Computed values

| Formula | Space group | System | Method | Remark | top zone-centre optical mode [cm⁻¹] | expt. |
|---|---|---|---|---|---|---|
| tetragonal KInTe₂ | I4/mcm, No. 140 | - | PBEsol | without LO-TO splitting | 184 | - |
| rock salt MgO | - | at p = 1.5 GPa | PBEsol | without LO-TO splitting | 395 | MgO (rocksalt, Fm-3m) at ambient pressure: highest zone-centre phonon = 396 cm⁻¹ (single crystal, 300 K, infrared spectroscopic ellipsometry) |
| trigonal CdAg₂S₂ | P3̄m1, No. 164 | - | PBEsol | without LO-TO splitting | 252 | - |
| tetragonal LuBi₂O₄Br | P4/mmm, No. 123 | - | PBEsol | without LO-TO splitting | 537 | - |
| L12 Pt₃In | Pm3̄m, No. 221 | - | PET-OMAD-S (machine-learned potential) | without LO-TO splitting | 184 | - |
| tetragonal YC₂ | I4/mmm, No. 139 | uniaxial strain ε = -2% along [001] | PBE | without LO-TO splitting | 1679 | - |
| tetragonal In₂GaPAs₂ | I4̄m2, No. 119 | - | PBEsol | without LO-TO splitting | 311 | - |
| orthorhombic CaI₂ | Pnnm, No. 58 | - | PET-OMAD-S (machine-learned potential) | without LO-TO splitting | 185 | - |
| rock-salt HfC | Fm-3m | -3% uniaxial strain along [001] | PET-OMAD-S (machine-learned potential) | without LO-TO splitting | 513 | - |
| rhombohedral NaRhO₂ | R3̄m, No. 166 | keeping the CuRhO₂ lattice | PBEsol | without LO-TO splitting | 770 | - |
| tetragonal TiCoCu₂ | P4mm, No. 99 | - | PBEsol | without LO-TO splitting | 294 | - |
| β-HgS | F4̄3m, No. 216 | - | PBEsol | without LO-TO splitting | 171 | HgS (F-43m): highest zone-centre phonon = 177 cm⁻¹ (film, optical spectra) |
| rhombohedral Al₄C₃ | - | - | PBEsol | without LO-TO splitting | 860 | highest zone-centre phonon = 864 cm⁻¹ (the highest of six Raman-active modes, at room temperature, by Raman spectroscopy, on a powder) |
| rock salt SrO | Fm3̄m, No. 225 | - | PET-OMAD-S (machine-learned potential) | without LO-TO splitting | 195 | highest zone-centre phonon = 224 cm⁻¹ |
| rhombohedral MgGeS₃ | R3̄, No. 148 | - | PBEsol | without LO-TO splitting | 366 | - |
| zinc-blende ZnSe | F-43m | at 1.5 GPa | PBEsol | without LO-TO splitting | 218 | ZnSe (zinc blende, F-43m) at ambient pressure: highest zone-centre phonon = 205 cm⁻¹ (powder, 300 K, Raman scattering) |
| ZrW3N4 | Pm-3m | - | PW91 | without LO-TO splitting | 492 | - |
| trigonal AgCuSn₂ | P3̄m1, No. 164 | - | r2SCAN | without LO-TO splitting | 189 | - |
| hexagonal TiZr₂NbN₄ | P6̄m2, No. 187 | - | PBEsol | without LO-TO splitting | 668 | - |
| rhombohedral Ba₂N | R3̄m, No. 166 | +3% (0001) biaxial strain | SevenNet-l3i5 (machine-learned potential) | without LO-TO splitting | 180 | - |
| orthorhombic TiPt₂ | Cmmm, No. 65 | - | EAM (force field) | without LO-TO splitting | 260 | - |
| Al3PSb2 | I-4m2 | - | PBEsol | without LO-TO splitting | 381 | - |
| TlYS2 | R-3m | - | PET-OMAD-S (machine-learned potential) | without LO-TO splitting | 264 | - |
| cubic SrF2 | Fm-3m | - | PBEsol | without LO-TO splitting | 285 | highest zone-centre phonon = 383 cm⁻¹ (fluorite, 300 K) |